Calculated properties

At the DFT-HSE06 level, Sr$_{2}$Co$_{2}$O$_{5}$ (P1) shows a magnitude of the largest Co magnetic moment within atomic spheres of 2.94 μ_B and a magnitude of the largest O magnetic moment within atomic spheres of 0.30 μ_B. Measurements on SrCoO2.5 (Ima2) find an ordered moment of 3.12 μB (for Co, give or take 0.13, the larger of two, on the octahedral site, at 10 K, by neutron diffraction, on a powder).
According to DFT-r2SCAN, Fe2Ni7 (P-31m) has an imaginary part of the dielectric constant due to interband transitions at 3 eV of 13 and an imaginary part of the dielectric constant due to interband transitions at 5 eV of 5.0.
At the DFT-r2SCAN level, La2Rh3Al9 (C2/c) shows a Rh–Al nearest-neighbor distance of 2.60 angstrom and a La–Al nearest-neighbor distance of 3.09 angstrom.
According to DFT-r2SCAN, La$_{4}$Pd$_{2}$N (C2/m) has an average volume of lanthanum atoms by Bader partitioning of 25.3 Å³, an average volume of palladium atoms by Bader partitioning of 29.9 Å³ and an average volume of nitrogen atoms by Bader partitioning of 15.8 Å³.
According to DFT-r2SCAN, YRh$_{6}$Zn$_{5}$ (Immm) has a Rh–Zn nearest-neighbor distance of 2.57 angstrom and an Y–Rh nearest-neighbor distance of 2.74 angstrom.
At the r2SCAN+U level, CoRh$_{2}$TiO$_{6}$ (R3) shows an energy above the hull (EAH) of 33 meV/atom and a D$_{calc}$ of 6.50 g/cm^3.
At the r2SCAN + spin-orbit coupling level, AgAlP$_{2}$S$_{6}$ (Fdd2) shows a spin splitting of the valence band of 2 meV and a spin-orbit-induced spin splitting in the conduction band of 0.00 meV.
According to DFT-r2SCAN, Sc$_{2}$S (P6$_{3}$/mmc) has a bare Drude plasma energy of 2.31 eV, a lowest bulk plasmon energy of 16.61 eV, an absorptance averaged over the solar spectrum in the opaque limit of 60 %, a visible light transmittance of a 10 nm film of 43 %, a hyperbolic bandwidth of 0.00 eV and an average interband ε₂ between 800 and 2500 nm of 15.
At the DFT-r2SCAN level, Cs$_{2}$SrPu$_{3}$O$_{12}$ (R-3m) shows an electron DOS effective mass of 9.6 m0, a 300 K effective density of conduction-band states N$_{C}$ of 7.5e+20 cm⁻³, an energy offset of the next same-spin conduction band of 0.00 eV, a hole effective mass m$_{h}$* of 12 m0, a m$_{dh}$* of 11 m0 and an effective valence band density of states (300 K) of 9e+20 cm⁻³.
At the DFT-r2SCAN level, WMnB (Pmma) shows a net magnetic moment μ of 0.00 μ_B/atom.
According to r2SCAN+rVV10, C$_{6}$H$_{6}$Au$_{2}$N$_{4}$Sn (C2/c) has a calculated min. direct gap of 2.23 eV and a calculated band gap with SOC of 2.05 eV.
At the DFT-r2SCAN level, Ag$_{2}$Cr$_{2}$SiS$_{6}$ (C2/m) shows a volume per atom of 19.9 Å^3/atom.
According to r2SCAN+rVV10, CsReCl$_{6}$ (C2/c) has an average volume of cesium atoms by Bader partitioning of 34.7 Å³, an average volume of rhenium atoms by Bader partitioning of 12.4 Å³ and an average volume of chlorine atoms by Bader partitioning of 28.1 Å³.
According to DFT-r2SCAN, Fe$_{7}$CoN$_{2}$ (Fm-3m) has an absorption cross section per unit volume of a small sphere in water from 400 to 700 nm of 14 μm²/μm³ and an absorption cross section per unit volume of a small sphere in water from 700 to 1350 nm of 6.8 μm²/μm³.
At the r2SCAN+rVV10 level, lithium aluminum hydride (I4$_{1}$/a) shows a heat of formation of -0.20 eV atom⁻¹. Experiment gives LiAlH4 (P21/c) a formation enthalpy of -116.3 kJ/mol (298.15 K).
At the DFT-r2SCAN level, K$_{3}$Cu$_{3}$Th$_{2}$S$_{7}$ (Cmcm) shows an occupied Th 5f band center relative to the valence band maximum of -1.99 eV, a sulfur 3p occupation number per atom of 4.8 and an occupied S 3p band center relative to the valence band maximum of -3.06 eV.